Calculated properties

Within HSE06, rock-salt InAs in Fm-3m (remark: without LO-TO splitting) is found to have a highest Γ-point phonon frequency of 112 cm-1. When InAs (F-43m) is measured, the highest zone-centre phonon is 214.8 cm⁻¹. Within PBEsol, Be3ZnSe4 in Amm2 is found to have a lowest q = 0 optical phonon frequency ν_opt (minus sign if imaginary) of 70.52 cm-1. Within rSCAN, TaMoAs2 in Imm2 ((100) biaxial strain, ε = +2%) is found to have a volume of 17.1 Å³ per atom. Within AM05, BaSrSn2N4 in I-4 (uniaxially strained by +1% along [110]) is found to have a calculated E_g of 1.25 eV. LaAgMo2O8 in I-4 ((001) biaxial strain, ε = +3%) was studied in HSE06, where its calculated lowest direct bandgap equals 4.087 eV. Within r2SCAN, Mg2HgZnTe4 in Pmm2 ((100) biaxial strain, ε = -0.8%) is found to have a static dielectric constant κ of 10.9. Pt3S2Se4 in Cm was studied in PET-OMAD-S (machine-learned potential) (remark: doubtful: it includes the strain energy of another functional's geometry), where its formation energy equals -0.41 eV/atom. Within PET-OMat-S (machine-learned potential), Fe2NiPb in F-43m is found to have a formation energy of 0.34 eV/atom. Cs2Na3AgF6 in C2 was studied in SevenNet-l3i5 (machine-learned potential), where its bulk modulus K equals 31 GPa. Within r2SCAN, YInOSe2 in P4/nmm is found to have a calculated lowest direct bandgap of 1.175 eV. Within PET-MAD-S 1.6 (machine-learned potential), ordered Mg0.75Zn0.25O in Cmmm ((001) biaxial strain, ε = -1%) is found to have a volume of 9.2 Å³ per atom. Ba2PdH4 in I4/mmm was studied in PBEsol, where its Voigt–Reuss–Hill shear modulus equals 12.60 GPa, its Hill-averaged Young's modulus equals 33.69 GPa, its elastic stiffness coefficient c11 equals 68.42 GPa, its elastic stiffness coefficient c12 equals 19.35 GPa and its elastic stiffness coefficient c13 equals 20.89 GPa. Rb2CAs2 in C2/m was studied in PET-OMat-S (machine-learned potential), where its formation energy equals -0.01 eV/atom. BaCaTi2O6 in R3 was studied in r2SCAN, where its average ε_∞ equals 4.481, its static refractive index n(0) averaged over directions equals 2.117 and its optical birefringence (extraordinary minus ordinary) equals -0.210. Within r2SCAN, NaICl2 in P63/mmc (remark: without LO-TO splitting) is found to have a highest Γ-point phonon frequency of 288 cm-1. Within LDA, zinc blende BeO ((110) biaxial strain, ε = -1%) is found to have a calculated lowest direct bandgap of 7.676 eV. When unstrained BeO (P63mc) is measured, the band gap is 10.6 eV. Within PBEsol, Rb3NbSeTe3 in R3m (biaxially strained by +2.4% in the (0001) plane, cell otherwise fixed) is found to have a lowest q = 0 optical phonon frequency ν_opt (minus sign if imaginary) of 30.94 cm-1. Within PET-OMat-S (machine-learned potential), LaNi2Ge in R-3m is found to have a Voigt–Reuss–Hill shear modulus of 30.91 GPa, a Hill-averaged Young's modulus of 83.36 GPa, an elastic stiffness coefficient c11 of 169.2 GPa, an elastic stiffness coefficient c12 of 75.62 GPa, an elastic stiffness coefficient c13 of 55.21 GPa and an elastic stiffness coefficient c33 of 128.3 GPa. Within r2SCAN, MoTiSiGe3 in C2 ((010) biaxial strain, ε = -2.25%) (remark: without LO-TO splitting) is found to have a highest Γ-point phonon frequency of 406 cm-1. Within PBEsol, antiperovskite Mn3AgN (remark: not the ground state) is found to have a lowest q = 0 optical phonon frequency ν_opt (minus sign if imaginary) of 156.3 cm-1. Hf2Ti2O in P4/mmm (+2% uniaxial strain along [110], other dimensions held) was studied in PBEsol, where its lowest q = 0 optical phonon frequency ν_opt (minus sign if imaginary) equals 126.5 cm-1. AlB3As4 in R3m was studied in GFN1-xTB (tight binding), where its density of states within about 0.2 eV of the Fermi energy equals 0.046 states/eV per atom. InBi in P4/nmm was studied in PBEsol, where its density of states within about 0.2 eV of the Fermi energy equals 0.269 states/eV per atom and its average electron speed at the Fermi level equals 6.650 10⁵ m/s. Within HSE06+BSE, Mg2AlIn3O8 in R-3m (with the lattice vectors of Mg2AlGa3O8) is found to have a n_BSE(589 nm) of 1.879.